First-principles data

Calculations on MgSnTe<sub>2</sub> (P3m1, no. 156) with SevenNet-l3i5 (machine-learned potential) yield a B<sub>0</sub> of 30 GPa. With optB86b-vdW, we obtain for CuFeSb (P4/nmm, no. 129) a density of states within about 0.2 eV of the Fermi energy of 0.463 states/eV per atom, a spin polarization around the Fermi energy of -10.02 % and a highest spin moment of any atom of 2.384 Bohr magnetons. Experimentally, CuFeSb (P4/nmm) has an ordered moment of 1.5 μB (for Fe, neutron powder diffraction). With DFT (PBEsol), we obtain for ordered Mg<sub>0.4</sub>Cd<sub>0.4</sub>Hg<sub>0.2</sub>Se<sub>0.2</sub>Te<sub>0.8</sub> (Cm, no. 8) a theoretical E<sub>g</sub> of 0.8 eV. With hybrid DFT (HSE06), we obtain for Heusler MnCo<sub>2</sub>Sn (+1.5% (001) biaxial strain) (remark: doubtful) an atomic volume of 15 Å³/atom. Experimentally, unstrained MnCo2Sn (Fm-3m) has a volume of 13.57 Å³/atom (diffraction). With DFT (r2SCAN), we obtain for columbium (Fddd, no. 70) (+0.75% (010) biaxial strain) (remark: without LO-TO splitting) a top zone-centre optical mode of 222 cm⁻¹. With optB86b-vdW, we obtain for Y<sub>3</sub>AlO (Pm-3m, no. 221) an atomic volume of 21 Å³/atom. Calculations on PtTe (R-3m, no. 166) (+1.6% (0001) biaxial strain) with r2SCAN+D3(BJ) (remark: without LO-TO splitting) yield a top zone-centre optical mode of 174 cm⁻¹. Experiment gives PtTe (R-3m) a highest zone-centre phonon of 185.1 cm⁻¹ (film, Raman). Calculations on CrAu8 (I4/mmm) with MN15-L yield a density of states within about 0.2 eV of the Fermi energy of 0.267 states/eV per atom, a spin polarization around the Fermi energy of -10.50 % and a highest spin moment of any atom of 4.108 Bohr magnetons. Calculations on ordered TiSi<sub>0.75</sub>Ge<sub>0.25</sub> (Cm, no. 8) with RPA@r2SCAN yield a mixing energy relative to TiSi and TiGe in the Cmcm structure of 7.113 meV per atom. Calculations on Na2ScSbS4 (P2/m) (on the lattice of Na2ScSbSe4) with DFT (PBEsol) (remark: without LO-TO splitting) yield a top zone-centre optical mode of 264 cm⁻¹. With hybrid DFT (HSE06), we obtain for SrCaZrPbO6 (R3) (+1.6% uniaxial strain along [1-100], other dimensions held) a theoretical minimum vertical band gap of 3.915 eV. Calculations on NaBiHf<sub>2</sub>O<sub>6</sub> (Imm2, no. 44) (uniaxial strain ε = +2% along [001]) with MACE-MPA-0 (machine-learned potential) yield a lowest q = 0 optical phonon frequency ν<sub>opt</sub> (minus sign if imaginary) of -33.80 cm⁻¹.